DFT results

compound & space group & case & theory & remark & result & experiment \\
\hline
cinnabar HgTe & - & at 3 GPa & MACE-MPA-0 (machine-learned potential) & - & cell volume per atom 30 Å3/atom & HgTe (F-43m) at ambient pressure: volume 33.70 Å³/atom (diffraction) \\
ordered Sn0.25Si0.25Ge0.5 & P-4m2, tetragonal & -3% [100] uniaxial strain & PET-MAD-S 1.6 (machine-learned potential) & - & elastic strain energy 6.888 meV per atom; stress along the uniaxial loading direction (positive for tension) -2.948 GPa & - \\
PdNi3 & Fm-3m & at 12 GPa & PET-OMat-S (machine-learned potential) & - & cell volume per atom 11 Å3/atom & - \\
LaPTe3 & P2_1/m, monoclinic & - & LDA & - & enthalpy of formation -0.7 eV per atom & - \\
IrNiRuSi6 & Imm2 & - & PET-OMat-S (machine-learned potential) & - & B0 161 GPa & - \\
Ru2Co2NiSi10 & Cm, monoclinic & +1% biaxial strain parallel to (001) & BLYP & - & density of states within about 0.4 eV of the Fermi energy 0.377 states/eV per atom & - \\
Zn2CdO3 & Cmc2_1, orthorhombic & - & PBE & - & distance from oxygen to the furthest atom in its first coordination sphere 2.255 Å & - \\
ZrPtGe & F-43m, cubic & - & LDA & without LO-TO splitting & maximum zone-center phonon frequency (no LO-TO splitting) 217 cm-1 & - \\
LiGaZr2O6 & P4/mmm, tetragonal & - & PBE & - & density 4.220 g/cc; average nearest-neighbor distance 2.218 Å; cell parameter a 4.115 Å; c 8.253 Å; average distance from the Zr site to its 6 nearest neighbors 2.070 Å & - \\
HfZrCN & R3m, rhombohedral & - & PBEsol & - & density of states within about 0.2 eV of the Fermi energy 0.240 states/eV per atom; mean magnitude of the group velocity on the Fermi surface 8.553 10⁵ m/s; total energy with respect to the P2/m structure (form 1) -4.250 meV per atom & - \\
MnCrTi2O6 & R3, rhombohedral & - & PBEsol & not the ground state & cell volume per atom 10 Å3/atom & - \\
cuprite Cu2O & - & +1% [110] uniaxial strain & MACE-MPA-0 (machine-learned potential) & - & elastic strain energy 0.094 meV per atom; stress along the uniaxial loading direction (positive for tension) 0.228 GPa & - \\